{"compound": "Zr2TaC2", "space_group": "P-3m1, trigonal", "method": "r2SCAN", "bulk elastic modulus [GPa]": 171}
{"compound": "V2MoRu", "space_group": "Fm-3m, cubic", "method": "G0W0 from r²SCAN", "G0W0 electron lifetime at 2 eV [fs]": 6.0, "inelastic mean free path (IMFP) of 2 eV electrons from G₀W₀ [nm]": 1.41, "inelastic mean free path (IMFP) of 5 eV electrons from G₀W₀ [nm]": 1.3, "inelastic lifetime τ of 2 eV holes in the G0W0 approximation [fs]": 11.8, "hole IMFP at 2 eV (G0W0) [nm]": 4.8}
{"compound": "GdRu2Al10", "space_group": "Cmcm, orthorhombic", "method": "r2SCAN", "inverse absorption coefficient α⁻¹ at 30.4 nm from time-dependent density functional theory [nm]": 38.6, "inverse absorption coefficient α⁻¹ at 58.4 nm from time-dependent density functional theory [nm]": 40.3, "TDDFT reflectance at 30.4 nm [%]": 0.38, "TDDFT reflectance at 58.4 nm [%]": 3.69}
{"compound": "Ga2BiP", "space_group": "I-42d, tetragonal", "method": "Boltzmann equation in r²SCAN+rVV10", "fractional contribution of intermode tunnelling to κ_ph at room temperature from the phonon Boltzmann equation in r2SCAN [%]": 0.62, "max-to-min anisotropy ratio of the phonon thermal conductivity at room temperature from r²SCAN BTE calculations": 1.22, "300 K lattice thermal conductivity (LTC) in the lowest-κ direction from r2SCAN Boltzmann transport calculations [W/(m K)]": 10.78, "r2SCAN Boltzmann-equation mean phonon linewidth relative to frequency at room temperature [%]": 0.45, "isotropic average of the lattice thermal conductivity tensor at room temperature (Boltzmann transport, r2SCAN meta-GGA) [W/(m K)]": 12.32}
{"compound": "CuTiO3", "space_group": "P-1, triclinic", "method": "r²SCAN+U", "bulk elastic modulus [GPa]": 143}
{"compound": "rhombohedral LaAlO3", "space_group": "R-3c", "method": "Boltzmann equation in r²SCAN", "fractional contribution of intermode tunnelling to κ_ph at room temperature from the phonon Boltzmann equation in r2SCAN [%]": 7.79, "max-to-min anisotropy ratio of the phonon thermal conductivity at room temperature from r²SCAN BTE calculations": 1.25, "300 K lattice thermal conductivity (LTC) in the lowest-κ direction from r2SCAN Boltzmann transport calculations [W/(m K)]": 9.01, "mean relative phonon linewidth at room temperature (r2SCAN) [%]": 2.1, "isotropic average of the lattice thermal conductivity tensor at room temperature (Boltzmann transport, r2SCAN meta-GGA) [W/(m K)]": 9.76, "lab value": "thermal conductivity 9 W/(m K) (295 K)"}
{"compound": "NbSbO4", "space_group": "Pbcn", "method": "the Bethe-Salpeter equation (on r²SCAN's bands)", "lowest singlet exciton binding energy from the Bethe–Salpeter equation [eV]": 0.290, "singlet–triplet exchange splitting of the lowest exciton [meV]": 31.1, "polarization-maximized oscillator strength of the lowest bright excitonic transition [per nm³]": 0.5, "total oscillator strength density of the lowest-lying bright exciton [per nm³]": 0.17, "E(first non-dark singlet) − E(S_1) [meV]": 64, "energy of the first bright exciton relative to the lowest singlet exciton [meV]": 64}
{"compound": "GaAl2P3", "space_group": "Imm2, orthorhombic", "system": "temperature: 300", "method": "r2SCAN", "c-axis lattice thermal conductivity at room temperature from the Boltzmann transport equation with r2SCAN [W/(m K)]": 42.23, "lattice thermal conductivity enhancement on isotopic purification at room temperature (r2SCAN) [%]": 2.6}
{"compound": "ZnBeO2", "space_group": "I-42d, tetragonal", "method": "PBEsol, with the gap widened to HSE06's", "electronic part of the relative permittivity after widening the bandgap to that of HSE06": 3.4, "ε_static (E_g widened to the HSE06 value)": 8.5}
{"compound": "Mg2ZnS3", "space_group": "Cmc21, orthorhombic", "system": "temperature: 300, grain: 20, mass of: Zn, mass: 112.4", "method": "Boltzmann equation in r²SCAN, with Zn's mass set to 112.4", "orientation-averaged phonon thermal conductivity at room temperature from the Boltzmann transport equation using r²SCAN and a modified mass for one element [W/(m K)]": 11.05, "lattice thermal conductivity along the most conductive direction at room temperature (BTE, r2SCAN, atomic mass of one element changed) [W/(m K)]": 12.77, "lattice thermal conductivity along the least conductive direction at room temperature (BTE, r2SCAN, one element's atomic mass modified) [W/(m K)]": 10.07, "κ_L,max/κ_L,min at room temperature (r²SCAN, BTE, mass of one element modified)": 1.27, "κ_lat (avg., isotopically pure, 300 K, r2SCAN-BTE, mass of one element modified) [W/(m K)]": 11.50, "mean relative phonon linewidth at room temperature (BTE, r2SCAN, one element's mass changed) [%]": 0.95}
{"compound": "Y2GeCl2", "space_group": "R-3m", "method": "r²SCAN+D4", "bulk elastic modulus [GPa]": 27}
{"compound": "Tl3TaO4", "space_group": "Imm2, orthorhombic", "method": "r²SCANh, of the electrons alone, at long wavelengths", "birefringence Δn": 0.031, "n": 2.106}
{"compound": "alpha-Sr2CrO4", "space_group": "I4/mmm", "method": "r2SCAN", "largest atomic magnetic moment [Bohr magnetons]": 1.58, "μ_0M_s [T]": 0.00, "absolute spin polarisation at the Fermi level [%]": 0.00, "ferromagnetic stabilization energy relative to the lowest competing magnetic order [meV per magnetic atom]": -13}
{"compound": "KGa3", "space_group": "I-4m2, tetragonal", "method": "r²SCAN+rVV10 with independent particles and HSE06's gap, at long wavelengths", "static birefringence Δn (IPA)": 0.533, "long-wavelength refractive index (IPA)": 4.93}
{"compound": "cinnabar (HgS)", "method": "r²SCAN+rVV10", "V/N [A^3/atom]": 23.8, "lab value": "volume 23.55 Å³/atom (diffraction)"}
{"compound": "Mg4ZnSe5", "space_group": "I-4", "method": "r²SCAN+rVV10", "V/N [A^3/atom]": 25.3}